First-principles data

Formula, Space group, System, Theory, Remark, Result, experiment
Fe6GaAl, P4/mmm, -, SevenNet-0 (machine-learned potential), -, volume 12.2 Å³ per atom, -
SrPb2Te3, P-3m1, -, vdW-DF2, -, mean electron mass 0.19 electron masses, -
Ge3Pb6C, R3m, -, DFT-r2SCAN, -, energy of formation 0.54 eV per atom, -
Rh2Pt5, C2/m, "+2% uniaxial strain along [100], other dimensions held", LDA (VWN), -, calculated band gap 0.00 eV, -
C7H5Br2NO2, P-1, -1% uniaxial strain along [010], M05-2X, -, calculated smallest direct gap 6.498 eV, -
InGd3Mg2, Cmmm, -, MACE-MPA-0 (machine-learned potential), -, bulk modulus 45 GPa, -
MgSnPb2Te4, R-3m, -, SevenNet-0 (machine-learned potential), -, bulk modulus 40 GPa, -
GaRuCr, P3m1, -, MS2, -, net moment 0.86 μB per atom, -
ordered Mg0.75Zn0.25O, Cmmm, on the lattice of Mg3MnO4, DFT-PBEsol, -, mean electron mass 0.29 electron masses, -
Al4GaBAs6, P3m1, -, DFT-r2SCAN, -, elastic constant C33 174.3 GPa; elastic constant C44 43.25 GPa; Poisson's ratio (Hill average) 0.251; Vickers hardness (empirical estimate) 7.196 GPa; longitudinal speed of sound in a polycrystal 5.894 km/s; transverse speed of sound in a polycrystal 3.398 km/s, -
MgSbF5, Immm, -, PET-MAD-S 1.6 (machine-learned potential), -, shear modulus (Hill average) 31.31 GPa; Young's modulus (Hill average) 72.57 GPa; Poisson's ratio (Hill average) 0.159; longitudinal speed of sound in a polycrystal 4.402 km/s; transverse speed of sound in a polycrystal 2.804 km/s; elastic Debye temperature 377.6 K, -
TiNiCu2, P4/nmm, -, DFT-PBEsol, -, volume 12.2 Å³ per atom, -
TiLiPO, Pmma, -, DFT-HSE06, -, calculated band gap 0.00 eV, -
Cd2BeSe2Te, P3m1, -, DFT-PBEsol, without LO-TO splitting, top optical phonon 509 cm⁻¹, -
RuMn4Zr5, P4/mmm, -, SevenNet-0 (machine-learned potential), -, energy of formation -0.17 eV per atom, -
C5H11NO5, Cc, -, r²SCAN+D3(BJ)-ATM, -, volume 8.1 Å³ per atom, "volume 8.36 Å³/atom (122 K, diffraction)"